| Compound | Space group | System | expt. | Method | Remark | Result |
|---|---|---|---|---|---|---|
| ordered Hf0.5Ti0.5Ge | Amm2, orthorhombic | - | - | GGA-PBEsol | - | longest distance from Ti to its first shell of neighbours 3.080 Å |
| ordered Na0.75Li0.25S | P-6m2, hexagonal | -2% uniaxial strain along [0001] | - | PET-MAD-S 1.6 (machine-learned potential) | - | volume 20.5 Å³ per atom |
| Co2MgO4 | Fd-3m, cubic | - | - | DFT-LDA | - | calculated band gap 0.65 eV |
| A15 AlNb3 | Pm-3n, cubic | -0.5% uniaxial strain along [110] | - | GGA-PBE | doubtful: the cells may differ in a second way, such as a distortion that only some of them made, so their differences needn't come from the stated change | volume 17.5 Å³ per atom |
| LiMgPtSn | F-43m, cubic | - | - | WC | - | density of states within about 0.2 eV of the Fermi level 0.272 states/eV per atom |
| WO2Cl | P4/mmm | - | - | PET-OMat-S (machine-learned potential) | - | volume 18.8 Å³ per atom |
| MgZnO2 | P3m1 | - | - | rigid-ion Morse (force field) | - | volume 11.8 Å³ per atom |
| CdMnTi2O6 | R3 | +1.2% shear strain between [11-20] and [0001] | - | PBE+U | - | calculated band gap 2.41 eV |
| ErNi3Ga2 | P-62m | - | - | GGA-PBE | - | lattice constant a 8.734 Å; lattice constant c 4.064 Å |
| Mg5O6Zn | P2/m, monoclinic | -2.4% uniaxial strain along [001] | - | HSE06@PBE | - | calculated smallest direct gap 5.479 eV |
| α-quartz O2Si | P3_221, trigonal | - | shear modulus = 45 GPa (quartz), Young's modulus = 76 GPa (quartz, single crystal, whisker, along whisker axis), Poisson's ratio = 0.08 (quartz), longitudinal speed of sound = 5970 m/s (quartz, mean over crystal orientations), transverse speed of sound = 4.09 km/s (295 K, Voigt-Reuss-Hill average of measured elastic constants) | non-SCC DFTB (tight binding) | - | shear modulus (Hill average) 35.06 GPa; Young's modulus (Hill average) 71.43 GPa; energy relative to the P3121 structure 0.00 meV/atom; Poisson's ratio (Hill average) 0.019; longitudinal speed of sound in a polycrystal 5.140 km/s; transverse speed of sound in a polycrystal 3.600 km/s |
| AlN2W | P-3m1, trigonal | - | - | PET-OMat-S (machine-learned potential) | - | lowest optical phonon at the zone centre (negative if imaginary) 205.2 cm⁻¹ |
| InNi2Sb | P2_1, monoclinic | at 9 GPa | - | GGA-PBEsol | - | volume 14.9 Å³ per atom |
| FeGeTa | P-62m, hexagonal | - | - | r²SCAN | - | magnetic moment 0.62 μB per atom |
| AsSiV6 | Pm-3, cubic | - | - | MACE-MPA-0 (machine-learned potential) | - | formation energy -0.43 eV per atom |
| Fe3Pt2 | I4/mmm, tetragonal | - | - | GGA-PBEsol | doubtful: it includes the strain energy of another functional's geometry | formation energy -0.06 eV per atom |
| ordered Al2Te0.5Se0.5P | Fmm2, orthorhombic | - | - | SCAN | - | density of states within about 0.2 eV of the Fermi level 0.306 states/eV per atom |
| ZnO | - | sheet, +3% biaxial strain in its plane | - | PBE+D3 | - | electron affinity 3.81 eV |
| ordered TiSnTe0.5S1.5Se2 | - | free-standing 2D crystal, on the lattice of Hf2Sn2TeS3Se4 | - | GGA-PBEsol | - | calculated smallest direct gap 0.199 eV |
| Cu2O | Pn-3m | - | C11 = 126.1 GPa (cuprite, 293 K), C12 = 105 GPa (cuprite, simple cubic, quoted earlier experiment), C44 = 13.6 GPa (cuprite, 293 K) | optB88-vdW | - | elastic constant C11 105.7 GPa; elastic constant C12 105.7 GPa; elastic constant C44 -5.12 GPa |
| Ag3Ni | I4/mmm, tetragonal | - | - | GGA-PBE | - | mean Fermi velocity 5.553 10⁵ m/s; Drude plasma energy (mean over directions) 5.347 eV; Drude plasma energy (in the basal plane) 5.251 eV; Drude plasma energy (along c) 5.534 eV; resistivity times mean free path, ρλ (mean over directions) 10.75 10⁻¹⁶ Ω m²; resistivity times mean free path, ρλ (in the basal plane) 11.27 10⁻¹⁶ Ω m² |
| CuO4S | F-43m, cubic | - | CuO4S (Pnma): volume = 11.27 Å³/atom (100 K, diffraction) | GGA-PBE | - | volume 20.6 Å³ per atom |
| CuTa | Cmcm, orthorhombic | - | - | AM05 | - | density of states within about 0.2 eV of the Fermi level 0.694 states/eV per atom |
| Ni5Pd2Pt | Cmmm, orthorhombic | - | - | WC | - | density of states within about 0.2 eV of the Fermi level 1.575 states/eV per atom; spin polarisation near the Fermi level -70.95 %; largest spin moment on one atom 0.770 μB |
| Mo | Im-3m, cubic | -1.2% uniaxial strain along [111] | unstrained Mo (Im-3m): volume = 15.57 Å³/atom (diffraction) | DFT-LDA | - | volume 15.1 Å³ per atom |
| ordered Al0.5Ga1.5O3 | Cm, monoclinic | - | - | MACE-MPA-0+D3(BJ) (machine-learned potential) | - | volume 10.3 Å³ per atom |
| NaLaScNbO6 | C2/m | +2% uniaxial strain along [100] | - | r²SCAN | - | volume 12.9 Å³ per atom |
| HNa | Fm-3m, cubic | -1% biaxial strain in the (001) plane | - | HSE | - | calculated smallest direct gap 5.799 eV |
| ordered LiTa0.5Nb0.5O3 | R3, rhombohedral | at 4 GPa | - | HSE06@PBE | - | calculated band gap 5.62 eV |
| C3Ga2Hg3In | P-62m, hexagonal | - | - | PET-MAD-S 1.6 (machine-learned potential) | - | volume 17.8 Å³ per atom |
| Bi2O2Se | I4/mmm | at 1.5 GPa | - | GGA-PBE | - | lowest optical phonon at the zone centre (negative if imaginary) 42.04 cm⁻¹ |
| Heusler Ga2IrLi | - | - | volume = 13.53 Å³/atom (diffraction) | r²SCAN | - | volume 13.7 Å³ per atom |